Calculated properties

When TaV2Nb3N6 (tantalum vanadium niobium nitride) (P-62m) is calculated with PET-OMAD-S (machine-learned potential), the C44 is 196.8 GPa, the Poisson's ratio from the Hill-averaged bulk and shear moduli is 0.226, the longitudinal sound velocity vl (polycrystalline) is 8.013 km/s, the transverse sound velocity vt of the polycrystalline aggregate is 4.766 km/s and the Debye temperature from elastic constants is 730.2 K.
When Ti4Pb2CaBaO12 (Amm2) is calculated with SevenNet-0 (machine-learned potential), the ΔEf is -2.76 eV atom⁻¹.
We ran WC on a (100)-oriented surface of intermetallic NbMo2 (Fmmm) (6.4 Å film) and found that its DOS within ~0.2 eV of EF is 1.408 states/eV per atom.
We ran rSCAN on Na substituting for Ca in CaGe2 (P-3m1) (1 in 9) and found that its theoretical energy gap between occupied and unoccupied states is 0.000 eV.
When a (11-20)-oriented surface of K4ZnP2 (potassium zinc phosphide) (R-3m) (14.1 Å film) is calculated with DFT-LDA, the ionization potential (IP) is 2.98 eV.
When a neutral S vacancy (site 1 of 2) in AlIn3S6 (R3) (30-atom cell) is calculated with PBE+D4, the theoretical max. energy gap near EF is 0.690 eV and the theoretical energy gap between occupied and unoccupied states is 0.690 eV.
We ran DFT (PBE) on SiGe3 (P-4m2) and found that its Debye temperature from elastic constants is 390.8 K.
We ran HSE06@PBE on a 2D form of MoSeTe (P-3m1) (1 layer) and found that its theoretical direct gap Eg,dir is 1.892 eV.
We ran DFT (PBE) on CsAu3S2 (P-3m1) (remark: doubtful) and found that its cell volume per atom is 33.5 Å3/atom. Experiment gives it a volume of 28.11 Å³/atom (diffraction).
We ran PBEsol+D3(BJ) on a (0001)-oriented surface of elemental sodium (P63/mmc) (12.4 Å film) and found that its E_vac − EF is 3.03 eV. In the lab, Na (Im-3m) shows a work function of 2.7 eV (polycrystal).
We ran DFT (PBEsol) on a mercury substitutional on indium in intermetallic Ag9In2Sn (P-3m1) (25% Hg) and found that its DOS within ~0.4 eV of EF is 0.293 states/eV per atom.
We ran DFT (PBEsol) on the (010) surface of HfZrO4 (P21/m) (7.1 Å film) and found that its surface energy σ is 1.16 J/m^2.
We ran PET-MAD-S 1.6 (machine-learned potential) on LaTiSi2 (Pmn21) and found that its softest optical mode frequency at q = 0 (negative if unstable) is 89.56 cm^-1.
When a (001)-oriented surface of Ta2NbC3 (tantalum niobium carbide) (Immm) (18.9 Å film) is calculated with PET-MAD-S 1.6 (machine-learned potential), the surface energy σ is 3.59 J/m^2.
When TaMoN2 (tantalum molybdenum nitride) (P-3m1) is calculated with DFT (r2SCAN), the theoretical bandgap energy is 0.00 eV.
When TiC (I4/mmm) is calculated with DFT (r2SCAN), the theoretical bandgap energy is 0.00 eV.